First-principles data

Crystal  Space group  lab value  Theory  Result
honeycomb Li2IrO3  -  a = 5.175, b = 8.936, c = 5.119 Å (single crystal, 295 K, single-crystal X-ray diffraction, on the paper's own axes)  SCAN  cell length a 5.040 Å; length of lattice vector b 8.864 Å; unit-cell edge length c 5.080 Å; lattice parameter β 108.98 deg
γ-CuBr  F-43m  a = 5.691 Å (zincblende)  r2SCAN  cell length a 5.651 Å
CsCuZrS3  Cmcm  a = 3.781 Å (single crystal, 293 K, single-crystal X-ray diffraction, on the paper's own axes)  revPBE+D3  cell length a 3.719 Å; length of lattice vector b 15.342 Å; unit-cell edge length c 9.708 Å
zero-dimensional perovskite Cs4PbBr6  -  a = 13.695, c = 17.303 Å (single crystal, single-crystal X-ray diffraction)  RPBE  cell length a 14.660 Å; unit-cell edge length c 18.075 Å
marcasite-type RuSb2  Pnnm  a = 5.951, b = 6.674, c = 3.179 Å (diffraction, on the paper's own axes)  r2SCANh  cell length a 5.953 Å; length of lattice vector b 6.693 Å; unit-cell edge length c 3.198 Å
LuCd4O(BO3)3  Cm  -  optB88-vdW  cell length a 7.966 Å; length of lattice vector b 15.824 Å; unit-cell edge length c 3.461 Å; lattice parameter β 99.57 deg
AlB2-type ScB2  -  a = 3.146, c = 3.517 Å (AlB2 type)  RPBE  cell length a 3.162 Å; unit-cell edge length c 3.552 Å
mohite (Cu2SnS3)  -  a = 6.65, b = 11.53, c = 6.66 Å (powder, on the paper's own axes)  PBE  cell length a 6.711 Å; length of lattice vector b 11.621 Å; unit-cell edge length c 6.739 Å; lattice parameter β 109.68 deg